Calculated properties

Li replacing Zn in intermetallic CaZn (R-3m) (1/14 substitution) was studied in r2SCAN+rVV10 (remark: doubtful: it includes the strain energy of another functional's geometry), where its substitutional energy equals 0.82 eV.
In replacing Ag in silver carbonate (P21/m) (1/12 substitution) was studied in DD-RSH-CAM, where its computed largest spacing between adjacent energy levels near the Fermi level equals 2.931 eV and its computed electronic gap between occupied and empty levels equals 2.931 eV. Experimentally, Ag2CO3 (P21/m) has an optical gap of 2.36 eV (from a Tauc plot for an indirect gap, at an unstated temperature, by diffuse reflectance, on a powder).
A (001) slab of perovskite yttrium chromite (7.8 Å thick film) was studied in PBEsol (remark: not the ground state), where its electron affinity (EA) equals 3.55 eV.
Within PBEsol, a neutral Ga-on-Al antisite (next to 4 Al, 4 Ga and 4 Nb) in ordered NbGa1.5Al1.5 (P-4m2) (32-atom cell, chemical potentials of the pure elements) is found to have an E_f of 0.16 eV.
A (110) slab of intermetallic HfNbMn2 (Fm-3m) (8.7 Å thick film) was studied in optB88-vdW, where its density of states within about 0.2 eV of the Fermi energy equals 1.008 states/eV per atom, its electron spin polarization in an energy window around EF equals -38.81 % and its maximum site-projected spin moment equals 1.861 μ_B.
Within PBEsol+DMFT, the (100) surface of RhCu3 (I4/mmm) (5.5 Å film) is found to have a maximum PM-phase persistent d-shell moment of 0.362 μ_B, a largest instantaneous d-electron local moment of 1.151 μ_B and a mass enhancement factor of 1.339.
Within HSE06, Sb replacing Te (next to 6 Sn) in Sn4Ge2S3Te3 (Pm) (1/6 substitution) (remark: doubtful: the cell isn't fully relaxed) is found to have a substitutional energy of 0.80 eV.
Within r2SCAN, Mg substituting for In in Hf2Pd3In (P-3m1) (1 in 6) is found to have a substitutional energy of 0.09 eV.
Within LDA, the (111) surface of Co (Fm-3m) (8.0 Å film) is found to have a surface formation energy of 2.67 J m⁻². Experiment gives Co (Fm-3m) a mean surface energy of 1.95 J/m² (solid-vapour, near melting point).
Au replacing Pt in niobium platinum silicide (Nb2PtSi2) (P4/mbm) (1/6 substitution) was studied in r2SCAN, where its substitutional energy equals 1.70 eV.
scandium titanium tantalum oxide (ScTiTaO6) (P42nm) was studied in SevenNet-0+D3(BJ) (machine-learned potential), where its C44 equals 78.88 GPa, its ν (Hill average) equals 0.320, its longitudinal wave velocity of the polycrystalline aggregate equals 7.317 km s⁻¹, its transverse sound velocity vt of the polycrystalline aggregate equals 3.766 km s⁻¹ and its Debye temperature derived from elastic moduli equals 556.6 K.
KMnF3 (I4/mcm) was studied in RPA@r2SCAN (remark: not the ground state; doubtful: it includes the strain energy of another functional's geometry), where its heat of formation equals -3.01 eV atom⁻¹.